First-principles data

In experiments on CaBr2 (orthorhombic, Pnnm), the formation enthalpy is -672.4 kJ/mol, or -2.323 eV/atom (298 K). When calcium dibromide (space group No. 62) is calculated with DFT-r2SCAN, the formation energy per atom is -2.23 eV/atom.
Measurements on KCd4As3 (R-3m) find a volume of 25.91 Å³/atom (200 K, diffraction). We ran r²SCAN+rVV10 on KCd4As3 (space group No. 123) and found that its V/N is 25.9 Å^3/atom.
When Na5PrW4O16 (space group No. 88) is calculated with DFT-r2SCAN, the bulk modulus B is 36 GPa, the shear modulus G is 18 GPa and the E is 46 GPa.
When AgSb5S8 (space group No. 2) is calculated with a learned potential, harmonic, on a structure that the potential relaxed and DFT didn't, the MLIP-predicted lowest ω_opt(Γ) (< 0 if imaginary) is 19 cm^-1, the ω_max(Γ) (MLIP, no LO-TO splitting) is 340 cm^-1, the lowest vibrational wavenumber among modes that double the unit cell (machine-learned force field, negative when imaginary) is 9 cm^-1, the imaginary soft-mode frequency from an ML potential (most negative value, 0 if none) is 0 cm^-1, the highest phonon wavenumber calculated with a machine-learning force field is 362 cm^-1 and the average phonon frequency from a machine-learning interatomic potential is 168 cm^-1.